Calculated properties

Q: What does PET-OMat-S (machine-learned potential) give for As replacing P in La3P2Rh9 (P-3m1) (1/4 substitution)?
A: The substitution energy E_sub is 1.29 eV.

Task: estimate the DFT (LDA) result for a sheet of Hf3PtS4Te4 (P2/m) (2 layers).
Answer: calculated energy band gap 0.00 eV

Q: What does SG4 give for AgAuSeSiSrTe3 (P1)?
A: The cell volume per atom is 28.1 Å³ per atom.

Q: What does DFT-PBEsol give for a neutral vacancy on the Bi sublattice in Bi2O6Sr (P63/mcm) (36-atom supercell, elemental reference states)?
A: The ΔEf is 10.94 eV.

Q: What does HSEsol give for CoV15 (Cmmm) (remark: doubtful: it relaxed to a cell whose proportions differ from the given one's by over 8%)?
A: The N(E) within ~0.4 eV of EF is 0.887 states/eV per atom.

Task: estimate the PET-OMat-S (machine-learned potential) result for Ag3W5 (Immm).
Answer: bulk elastic modulus 203 GPa

Q: What does WC give for N3NbTiZr(110) (I4mm) (film thickness 4.4 Å) (remark: doubtful: it includes the strain energy of another functional's geometry)?
A: The specific surface energy is 1.58 J/m^2.

Task: estimate the DFT (r2SCAN) result for Zn replacing Bi in BiO2Y2 (I4/mmm) (1/5 substitution).
Answer: cell length a 3.892 Å, unit cell dimension c 13.09 Å, ⟨dNN⟩ (dopant site, 20-fold coordination) 3.677 Å and lattice volume change on a per-atom basis -1.797 %

Task: estimate the DFT-PBEsol result for Y replacing La (8-fold site) in La5Mg4Sr (P4/mmm) (1/20 substitution).
Answer: N(E) within ~0.4 eV of EF 1.154 states/eV per atom

Task: estimate the HSE03 result for the (110) surface of CuMoO4 (Cmcm) (9.6 Å film) (remark: doubtful: the run may have ended in a false, metastable or unconverged electronic or spin state).
Answer: calculated energy band gap 0.91 eV

Task: estimate the hybrid DFT (HSE06) result for a neutral Pt vacancy in CaPt3B (P-31m) (30-atom cell, from the pure elements) (remark: doubtful: it includes the strain energy of another functional's geometry).
Answer: ΔEf 2.56 eV

Q: What does DFT (r2SCAN) give for La8S9Te3 (C2)?
A: The heat of formation is -2.27 eV per atom.

Q: What does DFT (r2SCAN) give for CN2O2Y2 (P-3m1)?
A: The cell volume per atom is 13.9 Å³ per atom.

Task: estimate the r2SCAN+SOC result for a neutral Te interstitial in BiGeSbTe4 (P2) (28-atom supercell, elemental reference states) (remark: doubtful: it includes the strain energy of another functional's geometry).
Answer: ΔEf 0.68 eV

Task: estimate the DFT-PBEsol result for V5Cu (Cmmm).
Answer: lowest q = 0 optical phonon frequency ν_opt (minus sign if imaginary) 141.2 cm^-1

Task: estimate the DFT (r2SCAN) result for Ca3Mg4(0001) (P63/m) (film thickness 10.9 Å) (remark: doubtful).
Answer: N(E) within ~0.2 eV of EF 0.828 states/eV per atom

Q: What does hybrid DFT (HSE06) give for a neutral vacancy on the Zn sublattice (site 1 of 2) in GeRh4TiZn2 (P4/mmm) (32-atom supercell, elemental reference states) (remark: doubtful: it includes the strain energy of another functional's geometry)?
A: The ΔEf is 0.91 eV.

Q: What does DFT (LDA) give for Cl2Rb(100) (I4/mmm) (film thickness 4.5 Å)?
A: The ionization energy is 6.43 eV.

Q: What does DFT (r2SCAN) give for Ca2O4Sn(100) (Pbam) (film thickness 5.7 Å)?
A: The ionization energy is 5.45 eV.

Task: estimate the DFT (r2SCAN) result for NiSiTa(10-10) (P-62m) (film thickness 21.2 Å).
Answer: calculated energy band gap 0.00 eV

Q: What does PET-OMAD-S (machine-learned potential) give for full-Heusler AuBiSr2(110) (film thickness 8.3 Å)?
A: The specific surface energy is 0.49 J/m^2.

Q: What does DFT-PBEsol give for Cs4Ca4AsPSb2 (I4mm)?
A: The GH is 10.38 GPa, the polycrystalline Young's modulus (Hill) is 26.48 GPa, the highest phonon frequency at q = 0 for the cell used in the calculation is 234.2 cm^-1, the mixing energy relative to Cs2Ca2AsSb and Cs2Ca2PSb in the P4mm structure is -0.150 meV atom⁻¹, the VRH Poisson's ratio is 0.275 and the longitudinal wave velocity of the polycrystalline aggregate is 2.982 km/s.

Q: What does GW (G₀W₀@r2SCAN) give for a neutral O vacancy (next to 1 Al and 2 Nb) in AlNbO4 (P21212) (24-atom cell)?
A: The calculated widest DOS gap near the Fermi level EF is 2.194 eV and the calculated energy gap between occupied and unoccupied states is 1.226 eV.

Task: estimate the HSEsol result for IrScY(001) (Pnma) (film thickness 4.3 Å).
Answer: electron work function 2.78 eV

Task: estimate the PET-OMat-S+D3(BJ) (machine-learned potential) result for As4Si2Sr3 (C2/c).
Answer: cell volume per atom 26.4 Å³ per atom
As measured, it has a volume of 26.78 Å³/atom (diffraction).

Task: estimate the DFT (r2SCAN) result for Pd5V(100) (Cmmm) (film thickness 7.7 Å).
Answer: spin polarisation of the electronic states near the Fermi level 53.08 % and maximum atom-resolved spin moment 1.842 μB

Q: What does MACE-MPA-0 (machine-learned potential) give for EuPd5 (Cmmm)?
A: The cell volume per atom is 18.9 Å³ per atom.

Q: What does hybrid DFT (HSE06) give for As replacing Sb in Hf3Sb (P1) (1/8 substitution) (remark: doubtful: it includes the strain energy of another functional's geometry)?
A: The substitution energy E_sub is -0.92 eV.

Task: estimate the DFT-PBEsol result for a (001) film of Au3Cu2 (about 13 Å thick ({111} on the underlying tetragonal axes), with Pd for the outermost Au).
Answer: calculated energy band gap 0.00 eV

Task: estimate the DFT (r2SCAN) result for O7SrV3 (Pmmn).
Answer: maximum atom-resolved spin moment 0.779 μB

Task: estimate the hybrid DFT (HSE06) result for CoCuPt2(11-20) (R3m) (film thickness 5.3 Å).
Answer: magnetic moment per atom 0.65 Bohr magnetons per atom

Task: estimate the DFT (r2SCAN) result for La2Pd6Sn(10-11) (P-3m1) (film thickness 15.4 Å).
Answer: average nearest-neighbour interatomic distance 2.718 Å, separation of the film's two opposite outermost atomic planes 14.57 Å and minimum interatomic distance 2.608 Å